Calculated properties

Within DFT (PBEsol), L11 NiCu (uniaxial strain ∥ [0001]: +1.5%) is found to have a computed E_gap of 0.00 eV. Within DFT-LDA, Hf₂NbCr₂N₅ [R3m, no. 160] ((0001) plane strained biaxially by -1%) is found to have a largest on-site spin moment of 1.842 μB and an average in-plane normal stress (+ tensile, − compressive) of -5.021 GPa. Within PBE+U, EuPdGa3 [Cmcm] is found to have a net magnetic moment μ of 0.00 Bohr magnetons per atom. TlBiSe₂ [R3̄m, no. 166] was studied in GLLB-SC, where its harmonic average of the effective mass of holes over crystal directions equals 0.199 mₑ. Within PET-MAD-S 1.6 (machine-learned potential), ordered Sc₀.₅Al₀.₅N [P3m1, no. 156] is found to have a volume of 12.4 Å³ per atom. ordered AlAs₀.₅Sb₀.₅ [P4̄m2, no. 115] was studied in DFT (PBEsol) (remark: without LO-TO splitting), where its ω_max(Γ) equals 356 cm-1. Within DFT (PBE), Cd₃SiS [P3m1, no. 156] is found to have a computed E_gap of 0.00 eV. In experiments on InTe (Fm-3m) at ambient pressure, the volume is 29.22 Å³/atom (diffraction). tetragonal InTe [I4/mcm, no. 140] (external pressure of 8 GPa) was studied in revPBE (remark: doubtful: the k-mesh, or the interpolation on it, may be too coarse), where its volume equals 27.6 Å³ per atom. CsPbBr₂I [Amm2, no. 38] was studied in PET-MAD-S 1.6 (machine-learned potential) (remark: without LO-TO splitting), where its ω_max(Γ) equals 92 cm-1. Within PET-OMat-S (machine-learned potential), Hf₃Ti₂CrN₆ [Pm, no. 6] is found to have a volume of 10.6 Å³ per atom. Within AM05, Ba₂ZrPbO₆ [P4/mmm, no. 123] ((001) plane strained biaxially by +1.2%) (remark: doubtful) is found to have a harmonic average of the effective mass of holes over crystal directions of 1.387 mₑ. Within r2SCAN+rVV10, ScB₃N₄ [Imm2, no. 44] is found to have a ΔHf of -0.61 eV atom⁻¹. As measured, unstrained Si3N4 (P31c) has an optical gap of 5.6 eV (powder, diffuse reflectance edge). Within PBE0@PBE, alpha-Si₃N₄ ((0001) plane strained biaxially by +0.8%) is found to have a computed Eg (direct) of 6.771 eV. Nb₂Co₂CuAg [Pmma, no. 51] (applied [100]–[010] shear of +3%) was studied in DFT (PBEsol), where its electronic density of states near the Fermi level (within about 0.4 eV) equals 1.298 states/eV per atom, its degree of spin polarisation around EF equals -2.54 %, its largest on-site spin moment equals 0.456 μB, its ΔE vs. the undeformed cell equals 2.996 meV/atom and its σ_shear equals 2.341 GPa. Within GLLB-SC, ordered ZnSe₀.₅Te₀.₅ [P3m1, no. 156] is found to have a harmonic average of the effective mass of holes over crystal directions of 0.242 mₑ. K₅AgS₃ [P6̄2m, no. 189] ((0001) plane strained biaxially by +1%) was studied in DFT (PBE), where its lattice parameter along the a axis equals 8.663 Å, its c equals 4.735 Å, its ρ equals 2.156 g/cm3, its avg. NN distance rNN equals 2.913 Å, its shortest S nearest-neighbour distance equals 2.538 Å and its distance from sulfur to the furthest atom in its first coordination sphere equals 2.538 Å.